Calculated properties

r²SCAN gives Ir4Ru5 (space group I4/mmm) an electronic DOS in a window of about ±0.2 eV centered on the Fermi energy of 0.966 states/eV per atom.
rev-vdW-DF2 gives TaNbVN3 (space group #156) (+1% (0001) biaxial strain) an electronic DOS in a window of about ±0.2 eV centered on the Fermi energy of 0.146 states/eV per atom, an energy relative to the unstrained structure of 4.624 meV/atom and a mean in-plane normal stress in the tension-positive convention of 7.136 GPa.
HSE12s gives Mg2Sc6O (space group #225) (-1.5% (110) biaxial strain) an electronic DOS in a window of about ±0.2 eV centered on the Fermi energy of 0.743 states/eV per atom, an energy relative to the unstrained structure of 4.646 meV/atom and a mean in-plane normal stress in the tension-positive convention of -2.447 GPa.
HSE gives Ag4SnBi (space group #216) an electronic DOS in a window of about ±0.2 eV centered on the Fermi energy of 0.337 states/eV per atom.
GGA-PBEsol gives RhPtAgAl (space group #216) (at p = 5 GPa) an electronic DOS in a window of about ±0.2 eV centered on the Fermi energy of 0.624 states/eV per atom and a mean carrier speed at the Fermi energy of 4.192 10⁵ m/s.
GGA-PBEsol predicts that AlIrLi2 (space group #139) (cell parameters taken from MgIrLi2) (remark: doubtful) has an electronic DOS in a window of about ±0.2 eV centered on the Fermi energy of 0.403 states/eV per atom and a mean carrier speed at the Fermi energy of 6.428 10⁵ m/s.
r²SCAN-L predicts that WOs2Ni (space group #123) has an electronic DOS in a window of about ±0.2 eV centered on the Fermi energy of 0.472 states/eV per atom and a mean carrier speed at the Fermi energy of 5.543 10⁵ m/s.
GGA-PBEsol predicts that CrCo2Ir2ZnGa2 (space group P4mm) has an electronic DOS in a window of about ±0.2 eV centered on the Fermi energy of 0.637 states/eV per atom, a spin polarisation near the Fermi level of 58.14 % and a maximum site-projected spin moment of 1.913 μ_B.
When LaMnGe (P4/nmm) is measured, the ordered moment is 3.58 μB (for Mn, 2 K, neutron powder diffraction). HSE predicts that LaMnGe (space group #129) has an electronic DOS in a window of about ±0.2 eV centered on the Fermi energy of 0.366 states/eV per atom, a spin polarisation near the Fermi level of -50.20 % and a maximum site-projected spin moment of 3.977 μ_B.
GGA-PBEsol predicts that BaVS3 (space group Pm-3m) (at 6 GPa) has an electronic DOS in a window of about ±0.2 eV centered on the Fermi energy of 0.507 states/eV per atom and a spin polarisation near the Fermi level of 15.54 %.
HSE predicts that Nb8Ti (space group #139) has an electronic DOS in a window of about ±0.2 eV centered on the Fermi energy of 1.191 states/eV per atom.
r²SCAN gives IrPtGe2Si2 (space group #166) an electronic DOS in a window of about ±0.2 eV centered on the Fermi energy of 0.199 states/eV per atom.
r²SCAN+SOC predicts that MnGaAl (space group #131) has an electronic DOS in a window of about ±0.2 eV centered on the Fermi energy of 0.401 states/eV per atom, a maximum site-projected spin moment of 2.376 μ_B and a highest atom-resolved orbital moment mL in absolute value of 0.003 μ_B.
GGA-PBEsol gives ErZrBi (space group #129) (remark: doubtful) an electronic DOS in a window of about ±0.2 eV centered on the Fermi energy of 3.035 states/eV per atom.
GGA-PBEsol gives CoSi2 (space group #12) an electronic DOS in a window of about ±0.2 eV centered on the Fermi energy of 0.397 states/eV per atom and a relative energy E_rel (reference: I4/mcm structure) of 9.82 meV/atom.
TM predicts that Mo3S2Te4 (space group P3m1) (on the lattice of Sn3S2Te4) has an electronic DOS in a window of about ±0.2 eV centered on the Fermi energy of 0.633 states/eV per atom, a spin polarisation near the Fermi level of 86.09 % and a maximum site-projected spin moment of 1.940 μ_B.
AM05 gives Zr6SiP2 (space group #189) an electronic DOS in a window of about ±0.2 eV centered on the Fermi energy of 0.346 states/eV per atom.
GGA-PBEsol predicts that Co2NiPd (space group P4/nmm) (on the lattice of Co2PtPd) has an electronic DOS in a window of about ±0.2 eV centered on the Fermi energy of 1.245 states/eV per atom, a spin polarisation near the Fermi level of -70.98 %, a maximum site-projected spin moment of 1.920 μ_B and an orbital magnetic moment μL of the most magnetic species of 0.096 μ_B.
GGA-PBEsol gives Hf2B3 (space group #63) an electronic DOS in a window of about ±0.2 eV centered on the Fermi energy of 0.324 states/eV per atom.
GGA-PBEsol predicts that YPd2 (space group #227) (remark: doubtful: two programs disagree under PBEsol) has an electronic DOS in a window of about ±0.2 eV centered on the Fermi energy of 0.486 states/eV per atom.
r²SCAN gives V5IrSi2 (space group #115) an electronic DOS in a window of about ±0.2 eV centered on the Fermi energy of 0.622 states/eV per atom.
LDA (VWN) predicts that NbPdNO (space group #129) (cell parameters taken from NbNiNO) has an electronic DOS in a window of about ±0.2 eV centered on the Fermi energy of 0.384 states/eV per atom.
HSE predicts that PtSn4 (space group Ccce) has an electronic DOS in a window of about ±0.2 eV centered on the Fermi energy of 0.238 states/eV per atom.
GGA-PBEsol predicts that Mg4In3Sn (space group #123) (cell parameters taken from Mg4In3Ga) (remark: doubtful) has an electronic DOS in a window of about ±0.2 eV centered on the Fermi energy of 0.393 states/eV per atom.
vdW-DF2 predicts that Ta2Ru5Co (space group P4/mmm) has an electronic DOS in a window of about ±0.2 eV centered on the Fermi energy of 1.165 states/eV per atom.
GW (G₀W₀@PBEsol) gives LaPd2Sb (space group #225) an electronic DOS in a window of about ±0.2 eV centered on the Fermi energy of 0.313 states/eV per atom and a mean carrier speed at the Fermi energy of 6.192 10⁵ m/s.
revTPSS gives VTi2Si2C5 (space group #156) (cell parameters taken from NbTi2Si2C5) an electronic DOS in a window of about ±0.2 eV centered on the Fermi energy of 0.469 states/eV per atom, a spin polarisation near the Fermi level of 32.18 % and a maximum site-projected spin moment of 0.475 μ_B.
LDA predicts that Ti3NbCN2 (space group #44) has an electronic DOS in a window of about ±0.2 eV centered on the Fermi energy of 0.578 states/eV per atom.
r²SCAN predicts that Hf2Ir3Ni3 (space group #47) has an electronic DOS in a window of about ±0.2 eV centered on the Fermi energy of 0.799 states/eV per atom.
HISS+SOC predicts that Rh3IrAl4 (space group #123) has an electronic DOS in a window of about ±0.2 eV centered on the Fermi energy of 0.146 states/eV per atom.
In experiments on Co0.75Mn0.25 (alloy, Fm-3m), the ordered moment is 0.6 μB (for Co, average moment). LDA gives MnCo3 (space group #123) an electronic DOS in a window of about ±0.2 eV centered on the Fermi energy of 1.600 states/eV per atom, a spin polarisation near the Fermi level of -24.79 % and a maximum site-projected spin moment of 2.579 μ_B.
SOGGA11 predicts that Sc6HfZr (space group #25) has an electronic DOS in a window of about ±0.2 eV centered on the Fermi energy of 1.724 states/eV per atom.